Task: estimate the r²SCAN result for tetragonal Fe7 Ni3 [#123].
Answer: total magnetic moment per atom 2.14 μ_B/atom
In experiments on Fe0.7Ni0.3 (alloy, fcc, Fm-3m), the saturation moment per atom is 1.16 μB (powder, 5 K, 5 μm single-crystal particles, magnetization curve extrapolation).

Task: estimate the r²SCAN result for Mn3Pd5Sn2 [R-3m].
Answer: elastic shear modulus 29 GPa and modulus of elasticity in tension 81 GPa

Task: estimate the r²SCAN result for the (010) surface of MgCl6 [P-1].
Answer: E_vac − E_VBM 7.47 eV

Task: estimate the r²SCAN result for trigonal C1 Ge1 Ti1 V1 [#164].
Answer: bulk modulus 183 GPa

Q: What does HSE give for tetragonal Ag1 Al1 Sn1 Te4 [#82]?
A: The calculated lowest direct bandgap is 1.61 eV.

Q: What does r²SCAN give for trigonal As2 Cu2 U1 [#164]?
A: The enthalpy of formation is -0.56 eV/atom.

Task: estimate the G0W0 from r2SCAN result for orthorhombic CrVO4 (start: r²SCAN).
Answer: fundamental gap from single-shot GW on top of r²SCAN 3.20 eV, minimum spin-conserving direct band gap (r2SCAN+G0W0) 3.36 eV, spin splitting of the conduction band edge (r2SCAN+G0W0) 0.00 eV and exchange splitting of the valence band maximum from G₀W₀ on top of r²SCAN 0.00 eV
In experiments on it, the optical gap is 2.62 eV (from a Tauc plot for direct transitions, at room temperature, by optical absorption, on a pressed polycrystalline pellet).

Q: What does r2SCAN+U give for tetragonal Bi1 Co3 O8 [#76]?
A: The total magnetic moment per atom is 0.00 μ_B/atom.

Task: estimate the r²SCAN result for wolframite InTaO4.
Answer: atomic volume 12.1 A^3/atom
In experiments on it, the volume is 11.98 Å³/atom (diffraction).

Task: estimate the r²SCAN result for the (103) surface of La5Ag3 [P4/mmm].
Answer: work function Φ 3.03 eV

Task: estimate the r2SCAN+U result for tetragonal Fe1 Nb1 O4 [#109].
Answer: bulk modulus 212 GPa

Q: What does r²SCAN give for tetragonal B4 Ir4 Sr1 [#86]?
A: The enthalpy of formation is -0.53 eV/atom.